Computed values

NbV2O6 in No. 136 by DFT (r2SCAN) => E_f -2.75 eV/atom
PtAsP in P213 by DFT (r2SCAN) => E_f -0.68 eV/atom
NbVSnC in No. 164 by DFT (r2SCAN) => E_f -0.42 eV/atom
BaRh3Sn2 in P6/mmm, (20-21) surface by DFT (r2SCAN) (remark: perhaps lowered by a distortion) => E_surf 1.14 J m-2
ScCoSi in No. 62 by PBEsol+DMFT at 600 K with a fixed double counting => magnetic-ion character at the poorer band edge in DMFT, set to 0 if gapless or if a wide band determines the gap 0.00 %
GaAlSb2 in No. 115 by r2SCAN+rVV10 => atomic volume 28.8 Å³ per atom
Ti4VGe3 in No. 140 by DFT (r2SCAN) => largest local moment 0.90 μ_B, saturation magnetic polarisation J_s 0.00 T, absolute DOS spin polarization at E_F 0.00 %, min(E_non-FM) − E_FM -27 meV per magnetic atom
Na4Ba3P4 in No. 71 by the RPA on formation and cohesion (on r2SCAN's orbitals) => cohesive energy in the random-phase approximation 2.95 eV/atom, formation energy from exact exchange plus RPA correlation (EXX+RPA) -0.88 eV/atom
TiMn2 Laves phase by DFT (r2SCAN) => E_f -0.13 eV/atom; vs measured: formation enthalpy = -86.75 kJ/mol (298 K, drop calorimetry)
(10-11) Lu3AlO6 surface in No. 148 by DFT (r2SCAN) => E_surf 1.58 J m-2
GaAl7O12 in R-3 by DFT (r2SCAN) => E_f -3.15 eV/atom
MgZn2Te3 in No. 9 by DFT (r2SCAN) => calculated density 4.92 g/cc, formation energy with respect to competing phases 13 meV atom⁻¹, atomisation energy per atom 2.63 eV/atom